Computed values

ordered AlAs₀.₅P₀.₅ (space group No. 115); Boltzmann equation in r2SCAN; ratio of coherence conductivity κ_c to total lattice thermal conductivity κ_L at 300 K (BTE with the r2SCAN functional): 0.06 %; max-to-min anisotropy ratio of the phonon thermal conductivity at 300 K from r²SCAN BTE calculations: 1.28; lowest principal lattice thermal conductivity at 300 K from the phonon Boltzmann equation with r2SCAN force constants: 54.16 W/(m K); mean relative spectral width of the phonon modes at 300 K from Boltzmann transport theory at the r²SCAN level: 0.34 %; mean κ_lat at T = 300 K obtained by solving the phonon Boltzmann equation with r2SCAN force constants: 64.38 W/(m K); r2SCAN orientationally averaged lattice thermal conductivity κ_lat for 20 nm grains at 300 K: 8.21 W/(m K)
CaCdSe₄Zn₂ (space group No. 121); Boltzmann equation in r2SCAN+rVV10; ratio of coherence conductivity κ_c to total lattice thermal conductivity κ_L at 300 K (BTE with the r2SCAN functional): 5.69 %; max-to-min anisotropy ratio of the phonon thermal conductivity at 300 K from r²SCAN BTE calculations: 1.49; lowest principal lattice thermal conductivity at 300 K from the phonon Boltzmann equation with r2SCAN force constants: 1.90 W/(m K); mean relative spectral width of the phonon modes at 300 K from Boltzmann transport theory at the r²SCAN level: 2.01 %; average lattice thermal conductivity at 300 K (r2SCAN+rVV10): 2.53 W/(m K)
BiLaO₃ (space group No. 161); Boltzmann equation in r2SCAN; ratio of coherence conductivity κ_c to total lattice thermal conductivity κ_L at 300 K (BTE with the r2SCAN functional): 14.64 %; max-to-min anisotropy ratio of the phonon thermal conductivity at 300 K from r²SCAN BTE calculations: 1.16; r2SCAN phonon thermal conductivity κ_ph in the direction of poorest heat conduction at 300 K: 2.33 W/(m K); mean relative spectral width of the phonon modes at 300 K from Boltzmann transport theory at the r²SCAN level: 4.28 %; mean κ_lat at T = 300 K obtained by solving the phonon Boltzmann equation with r2SCAN force constants: 2.58 W/(m K)
La2IrO6 (space group P21/c); Boltzmann equation in r2SCAN; ratio of coherence conductivity κ_c to total lattice thermal conductivity κ_L at 300 K (BTE with the r2SCAN functional): 7.21 %; average frequency-normalised phonon broadening at 300 K at the r2SCAN level: 2.5 %
Cu4W5O17 (space group P-1); Boltzmann equation in r2SCAN; ratio of coherence conductivity κ_c to total lattice thermal conductivity κ_L at 300 K (BTE with the r2SCAN functional): 45.59 %; average frequency-normalised phonon broadening at 300 K at the r2SCAN level: 6.4 %
InNOZn (space group No. 29); Boltzmann equation in r2SCAN; ratio of coherence conductivity κ_c to total lattice thermal conductivity κ_L at 300 K (BTE with the r2SCAN functional): 1.07 %; max-to-min anisotropy ratio of the phonon thermal conductivity at 300 K from r²SCAN BTE calculations: 1.20; lowest principal lattice thermal conductivity at 300 K from the phonon Boltzmann equation with r2SCAN force constants: 22.83 W/(m K); mean relative spectral width of the phonon modes at 300 K from Boltzmann transport theory at the r²SCAN level: 0.80 %; lattice thermal conductivity (κ_xx + κ_yy + κ_zz)/3 at 300 K in r2SCAN: 25.0 W/(m K)
S₂Sn (space group No. 14); Boltzmann equation in r2SCAN+rVV10; ratio of coherence conductivity κ_c to total lattice thermal conductivity κ_L at 300 K (BTE with the r2SCAN functional): 15.93 %; max-to-min anisotropy ratio of the phonon thermal conductivity at 300 K from r²SCAN BTE calculations: 1.61; lattice thermal conductivity along the least conductive direction at 300 K (dispersion-corrected r2SCAN): 0.692 W/(m K); mode-averaged phonon linewidth normalized by frequency at 300 K in r2SCAN with van der Waals corrections: 2.5 %; mean κ_lat at T = 300 K obtained by solving the phonon Boltzmann equation with r2SCAN force constants: 0.89 W/(m K); vs experimental value: S2Sn (P-3m1): thermal conductivity = 3.45 W/(m K) (nanostructure, 16 nm, in the basal plane, 295 K, microfabricated thermoelectric measurement platform)
Al₂B₂O₇Sr (space group No. 167); Boltzmann equation in r2SCAN; ratio of coherence conductivity κ_c to total lattice thermal conductivity κ_L at 300 K (BTE with the r2SCAN functional): 26.24 %; max-to-min anisotropy ratio of the phonon thermal conductivity at 300 K from r²SCAN BTE calculations: 1.32; lowest principal lattice thermal conductivity at 300 K from the phonon Boltzmann equation with r2SCAN force constants: 1.79 W/(m K); average frequency-normalised phonon broadening at 300 K at the r2SCAN level: 4.6 %; mean κ_lat at T = 300 K obtained by solving the phonon Boltzmann equation with r2SCAN force constants: 2.18 W/(m K)
N₂WZn (space group No. 194); Boltzmann equation in r2SCAN; ratio of coherence conductivity κ_c to total lattice thermal conductivity κ_L at 300 K (BTE with the r2SCAN functional): 1.02 %; max-to-min anisotropy ratio of the phonon thermal conductivity at 300 K from r²SCAN BTE calculations: 3.22; lowest principal lattice thermal conductivity at 300 K from the phonon Boltzmann equation with r2SCAN force constants: 6.91 W/(m K); mean relative spectral width of the phonon modes at 300 K from Boltzmann transport theory at the r²SCAN level: 1.24 %; lattice thermal conductivity (κ_xx + κ_yy + κ_zz)/3 at 300 K in r2SCAN: 17.2 W/(m K)
SrMo2O4(AsO4)2 (space group P21/c); Boltzmann equation in r2SCAN; ratio of coherence conductivity κ_c to total lattice thermal conductivity κ_L at 300 K (BTE with the r2SCAN functional): 24.42 %; max-to-min anisotropy ratio of the phonon thermal conductivity at 300 K from r²SCAN BTE calculations: 2.06; lowest principal lattice thermal conductivity at 300 K from the phonon Boltzmann equation with r2SCAN force constants: 1.13 W/(m K); mean relative spectral width of the phonon modes at 300 K from Boltzmann transport theory at the r²SCAN level: 2.62 %; lattice thermal conductivity (κ_xx + κ_yy + κ_zz)/3 at 300 K in r2SCAN: 1.62 W/(m K)
GeIn₂N₄Zn (space group No. 121); Boltzmann equation in r2SCAN; ratio of coherence conductivity κ_c to total lattice thermal conductivity κ_L at 300 K (BTE with the r2SCAN functional): 0.37 %; max-to-min anisotropy ratio of the phonon thermal conductivity at 300 K from r²SCAN BTE calculations: 1.00; lowest principal lattice thermal conductivity at 300 K from the phonon Boltzmann equation with r2SCAN force constants: 38.94 W/(m K); mean relative spectral width of the phonon modes at 300 K from Boltzmann transport theory at the r²SCAN level: 0.76 %; mean κ_lat at T = 300 K obtained by solving the phonon Boltzmann equation with r2SCAN force constants: 38.95 W/(m K)
CaAl4O7 (space group C2/c); Boltzmann equation in r2SCAN; ratio of coherence conductivity κ_c to total lattice thermal conductivity κ_L at 300 K (BTE with the r2SCAN functional): 7.00 %; maximum-to-minimum directional phonon thermal conductivity ratio at 300 K from the r²SCAN functional: 1.53; r2SCAN phonon thermal conductivity κ_ph in the direction of poorest heat conduction at 300 K: 7.98 W/(m K); average frequency-normalised phonon broadening at 300 K at the r2SCAN level: 1.2 %; mean κ_lat at T = 300 K obtained by solving the phonon Boltzmann equation with r2SCAN force constants: 9.66 W/(m K)
half-Heusler PdSnTi; Boltzmann equation in r2SCAN; ratio of coherence conductivity κ_c to total lattice thermal conductivity κ_L at 300 K (BTE with the r2SCAN functional): 0.49 %; max-to-min anisotropy ratio of the phonon thermal conductivity at 300 K from r²SCAN BTE calculations: 1.00; lowest principal lattice thermal conductivity at 300 K from the phonon Boltzmann equation with r2SCAN force constants: 14.55 W/(m K); mean relative spectral width of the phonon modes at 300 K from Boltzmann transport theory at the r²SCAN level: 0.57 %; mean κ_lat at T = 300 K obtained by solving the phonon Boltzmann equation with r2SCAN force constants: 14.55 W/(m K); r2SCAN orientationally averaged lattice thermal conductivity κ_lat for 20 nm grains at 300 K: 3.35 W/(m K)
MgP₂Zn₂ (space group No. 164); Boltzmann equation in r2SCAN+rVV10; ratio of coherence conductivity κ_c to total lattice thermal conductivity κ_L at 300 K (BTE with the r2SCAN functional): 5.46 %; max-to-min anisotropy ratio of the phonon thermal conductivity at 300 K from r²SCAN BTE calculations: 1.41; lowest principal lattice thermal conductivity at 300 K from the phonon Boltzmann equation with r2SCAN force constants: 3.07 W/(m K); mean relative spectral width of the phonon modes at 300 K from Boltzmann transport theory at the r²SCAN level: 4.15 %; average lattice thermal conductivity at 300 K (r2SCAN+rVV10): 3.92 W/(m K)
CaSnTeO6 (space group P312); Boltzmann equation in r2SCAN; ratio of coherence conductivity κ_c to total lattice thermal conductivity κ_L at 300 K (BTE with the r2SCAN functional): 1.41 %; max-to-min anisotropy ratio of the phonon thermal conductivity at 300 K from r²SCAN BTE calculations: 2.41; lowest principal lattice thermal conductivity at 300 K from the phonon Boltzmann equation with r2SCAN force constants: 5.20 W/(m K); average frequency-normalised phonon broadening at 300 K at the r2SCAN level: 0.9 %; lattice thermal conductivity (κ_xx + κ_yy + κ_zz)/3 at 300 K in r2SCAN: 10.1 W/(m K)
ordered ZnSe₀.₅S₀.₅ (space group No. 115); Boltzmann equation in r2SCAN; ratio of coherence conductivity κ_c to total lattice thermal conductivity κ_L at 300 K (BTE with the r2SCAN functional): 0.40 %; max-to-min anisotropy ratio of the phonon thermal conductivity at 300 K from r²SCAN BTE calculations: 1.14; lowest principal lattice thermal conductivity at 300 K from the phonon Boltzmann equation with r2SCAN force constants: 17.57 W/(m K); mean relative spectral width of the phonon modes at 300 K from Boltzmann transport theory at the r²SCAN level: 1.35 %; mean κ_lat at T = 300 K obtained by solving the phonon Boltzmann equation with r2SCAN force constants: 19.21 W/(m K)